Computed values

According to r²SCAN, huntite-type dysprosium aluminum borate has a static permittivity of 10.
According to r²SCAN, antifluorite magnesium plumbide has a static permittivity of 26.
According to r2SCAN and r2SCAN+rVV10, Cs<sub>3</sub>TaS<sub>4</sub> (#62) has a static permittivity of 7.
At the r2SCAN and r2SCAN+rVV10 level, BaCaAg<sub>2</sub>As<sub>2</sub> (#164) shows a static permittivity of 35.
At the r²SCAN level, Ba6ZrO8 (Fm-3m) shows a static permittivity of 24.
According to r2SCAN and r2SCAN+rVV10, Ba<sub>2</sub>Zr<sub>3</sub>S<sub>8</sub> (#12) has a static permittivity of 20.
At the r2SCAN+U and HSE06 level, orthorhombic FeAlO<sub>3</sub> shows a static permittivity of 14.
According to r²SCAN, NaCl-type magnesium selenide has a static permittivity of 17.
According to r2SCAN+U and HSE06, tetragonal La<sub>2</sub>CoO<sub>4</sub> (#139) has a static permittivity of 53.
At the r2SCAN and HSE06 level, Ba2EuNbO6 (C2/c) shows a static permittivity of 43. Measurements on Ba(Eu0.5Nb0.5)O3 (alloy) find a static permittivity of 40 (ceramic, microwave frequency).
At the r2SCAN and HSE06 level, NpO2 (Fm-3m) shows a static permittivity of 19.
At the r²SCAN level, KTlO (#12) shows a static permittivity of 10.
At the r²SCAN level, RbGa<sub>3</sub>(SeO<sub>3</sub>)<sub>2</sub>F<sub>6</sub> (#186) shows a static permittivity of 8.
At the r²SCAN level, alpha-quartz beryllium fluoride (#152) shows a static permittivity of 3.
At the r2SCAN+U and HSE06 level, NiSO<sub>4</sub> (nickel sulfate) (#63) shows a static permittivity of 6.
At the r2SCAN+rVV10 and HSE06 level, CuSn(NH<sub>3</sub>)<sub>2</sub>(OH)<sub>6</sub> (#2) shows a static permittivity of 6.
According to r²SCAN, Ca(BF<sub>4</sub>)<sub>2</sub> (calcium tetrafluoroborate) (#12) has a static permittivity of 4.
According to r²SCAN, La<sub>4</sub>Cu<sub>4</sub>O<sub>4</sub>Se<sub>3</sub>S (#99) has a static permittivity of 20.
According to r²SCAN, BaSm<sub>2</sub>PtO<sub>5</sub> (#127) has a static permittivity of 23.
According to r2SCAN+U and HSE06, Cd<sub>2</sub>Mn<sub>3</sub>O<sub>8</sub> (#12) has a static permittivity of 13.
At the r²SCAN level, Ba<sub>3</sub>Pb<sub>2</sub>(BO<sub>3</sub>)<sub>3</sub>Cl (#20) shows a static permittivity of 15.
According to r2SCAN+rVV10 and HSE06, diaboleite (Pb₂Cu(OH)₄Cl₂) has a static permittivity of 13.
According to r2SCAN and r2SCAN+rVV10, Ba2SrB2S6 (C2/m) has a static permittivity of 12.
According to r²SCAN, KBPO<sub>4</sub>F (#9) has a static permittivity of 5.
According to r²SCAN, LaCuTeS (P21/c) has a static permittivity of 22.
At the r2SCAN+U+rVV10 and HSE06 level, MnRe<sub>2</sub>O<sub>8</sub> (manganese(II) perrhenate) (#12) shows a static permittivity of 6.
According to r2SCAN+U+rVV10 and HSE06, NiCo<sub>5</sub>O<sub>12</sub> (#2) has a static permittivity of 12.
According to r2SCAN+U and HSE06, Ba<sub>3</sub>CrSn<sub>2</sub>O<sub>9</sub> (#12) has a static permittivity of 29.
At the r²SCAN level, InV<sub>3</sub>O<sub>9</sub> (#15) shows a static permittivity of 8.
At the r2SCAN and HSE06 level, Y<sub>4</sub>CuO<sub>7</sub> (#12) shows a static permittivity of 20.
According to r²SCAN, HfZrO<sub>4</sub> (HZO) (#2) has a static permittivity of 19. Experimentally, Hf0.5Zr0.5O2 (orthorhombic Pca2_1 (ferroelectric), Pca21) has a static permittivity of 32 (film, 10 nm, 300 K, capacitance-electric field measurement).
According to r2SCAN and r2SCAN+rVV10, Ca3Bi2 (P-3m1) has a static permittivity of 16.